Computed values

r2SCAN meta-GGA gives orthorhombic BaF2 (Pnma) (remark: without LO-TO splitting) a highest-frequency Γ mode without LO–TO splitting of 339 cm^-1. When BaF2 (fluorite, Fm-3m) is measured, the highest zone-centre phonon is 240.9 cm⁻¹ (single crystal, 300 K, Raman spectroscopy).
PET-OMat-S (machine-learned potential) predicts that InGaNAs (Pmc2_1) (remark: without LO-TO splitting) has a highest-frequency Γ mode without LO–TO splitting of 532 cm^-1.
PET-OMAD-S (machine-learned potential) gives Ag2CdGeTe2Se2 (C2) (-1.5% biaxial strain in the (100) plane) (remark: without LO-TO splitting) a highest-frequency Γ mode without LO–TO splitting of 252 cm^-1.
HSE06 hybrid DFT predicts that Mg2Sc2MoWO8 (C2/m) (+1.5% uniaxial strain along [010]) (remark: not the ground state; without LO-TO splitting) has a highest-frequency Γ mode without LO–TO splitting of 657 cm^-1.
r2SCAN meta-GGA predicts that Ti2PdB2 (Cmmm) (remark: without LO-TO splitting) has a highest-frequency Γ mode without LO–TO splitting of 839 cm^-1.
r2SCAN meta-GGA predicts that BeAl2Te4 (I-4) (remark: without LO-TO splitting) has a highest-frequency Γ mode without LO–TO splitting of 445 cm^-1.
MACE-MPA-0 (machine-learned potential) predicts that MoNiGa (I4mm) (remark: without LO-TO splitting) has a highest-frequency Γ mode without LO–TO splitting of 194 cm^-1.
r2SCAN meta-GGA gives Be2ZnSe3 (Cc) (+3.6% biaxial strain in the (001) plane, other dimensions held) (remark: without LO-TO splitting) a highest-frequency Γ mode without LO–TO splitting of 493 cm^-1.
DFT (PBEsol) predicts that Mg2HgO3 (Cmcm) (remark: without LO-TO splitting) has a highest-frequency Γ mode without LO–TO splitting of 524 cm^-1.
DFT (PBEsol) predicts that KCoO2 (P4/nmm) (remark: not the ground state; without LO-TO splitting) has a highest-frequency Γ mode without LO–TO splitting of 749 cm^-1.
PET-OMAD-S (machine-learned potential) predicts that Al6As5Sb (P-4m2) (remark: without LO-TO splitting) has a highest-frequency Γ mode without LO–TO splitting of 378 cm^-1.
DFT (PBEsol) gives Hf6CuAg5 (Cmm2) (remark: without LO-TO splitting) a highest-frequency Γ mode without LO–TO splitting of 173 cm^-1.